rock-salt HfN (Fm3̄m, No. 225); SevenNet-l3i5 (machine-learned potential); polycrystalline shear modulus in the Voigt-Reuss-Hill approximation: 117.9 GPa; aggregate Young's modulus Y (VRH): 307.2 GPa; C11: 487.9 GPa; C12: 145.3 GPa; C44: 91.47 GPa; VRH Poisson's ratio: 0.303; vs experiment: shear modulus 202 GPa (cubic), Young's modulus 464 GPa (NaCl type), C11 679 GPa (295 K, neutron scattering), C12 119 GPa (295 K, neutron scattering), C44 150 GPa (rock salt), Poisson's ratio 0.25 (cubic)
FeNiSi₄ (P4/mmm, No. 123); PET-OMat-S (machine-learned potential); polycrystalline shear modulus in the Voigt-Reuss-Hill approximation: 42.70 GPa; aggregate Young's modulus Y (VRH): 116.5 GPa; C11: 208.8 GPa; C12: 96.02 GPa; C13: 126.3 GPa; C33: 176.6 GPa
PbTiO3 (Pm-3m), on the lattice of PbZrO3; PBEsol; polycrystalline shear modulus in the Voigt-Reuss-Hill approximation: 56.03 GPa; aggregate Young's modulus Y (VRH): 138.1 GPa; C11: 129.3 GPa; C12: 64.18 GPa; C44: 80.60 GPa; vs experiment: unstrained PbTiO3 (P4mm): Young's modulus 81 GPa (298 K); unstrained PbTiO3 (cubic paraelectric, Pm-3m): C11 234 GPa (783 K), C44 62 GPa (783 K)
Cs₂HgTe (Fm3̄m, No. 225); PBEsol; polycrystalline shear modulus in the Voigt-Reuss-Hill approximation: 6.90 GPa; aggregate Young's modulus Y (VRH): 17.75 GPa; C11: 18.34 GPa; C12: 11.55 GPa; C44: 11.06 GPa
ScAlPAs (Pmn2₁, No. 31); PET-OMat-S (machine-learned potential); polycrystalline shear modulus in the Voigt-Reuss-Hill approximation: 24.00 GPa; aggregate Young's modulus Y (VRH): 63.85 GPa; VRH Poisson's ratio: 0.330; aggregate compressional wave velocity V_P: 5.439 km s⁻¹; polycrystalline transverse sound velocity: 2.737 km s⁻¹; Debye temperature Θ_D from the average sound velocity: 321.1 K
cinnabar HgTe (P3₁21, No. 152); PBEsol; polycrystalline shear modulus in the Voigt-Reuss-Hill approximation: 14.95 GPa; aggregate Young's modulus Y (VRH): 38.74 GPa; C11: 48.09 GPa; C12: 16.47 GPa; C13: 25.83 GPa; vs experiment: HgTe (F-43m): shear modulus 14.6 GPa (290 K, Hill average from single-crystal stiffnesses), Young's modulus 39.4 GPa (290 K, Hill average from single-crystal stiffnesses)
CoCuAl₂ (P4/mmm, No. 123); MACE-MPA-0 (machine-learned potential); polycrystalline shear modulus in the Voigt-Reuss-Hill approximation: 70.93 GPa; aggregate Young's modulus Y (VRH): 184.9 GPa; C11: 219.5 GPa; C12: 124.4 GPa; C13: 131.0 GPa; C33: 199.1 GPa
hexagonal WO₃ (P6/mmm, No. 191); PBE; polycrystalline shear modulus in the Voigt-Reuss-Hill approximation: 112.5 GPa; aggregate Young's modulus Y (VRH): 278.4 GPa; C11: 371.9 GPa; C12: 86.80 GPa; C13: 31.13 GPa